Simulation summary

hybrid DFT (HSE06) predicts that Al4B2N2As3P in P1 (external pressure of 15 GPa) has a calculated band gap of 0.54 eV.
SCAN predicts that barium indium oxide (Ba2In2O5) in Ima2 has a calculated band gap of 1.31 eV. As measured, it has an optical gap of 2.94 eV (at an unstated temperature, by diffuse reflectance spectroscopy, on a polycrystal).
hybrid DFT (HSE06) gives SnSeTe in C2/m (on the lattice of PtSeTe) a calculated band gap of 0.00 eV.
hybrid DFT (HSE06) predicts that AlGaO3 in C2/c (-1.6% (001) biaxial strain) has a calculated band gap of 5.03 eV. In the lab, AlGaO3 (alloy, R-3c) shows a band gap of 6.45 eV (film, XPS energy-loss onset).
GW (G0W0@PBE) gives CaSO4 in I41/a a calculated band gap of 9.17 eV.
r2SCAN0 predicts that C9H8BrNO in P-1 (external pressure of 4 GPa) has a calculated band gap of 4.80 eV.
r2SCAN+D4 predicts that C20H28Se4 in P-1 has a calculated band gap of 1.21 eV.
PBEsol+DMFT predicts that LiPd2Sb in Fm-3m (same cell size and shape as YPd2Sb) has a calculated band gap of 0.00 eV.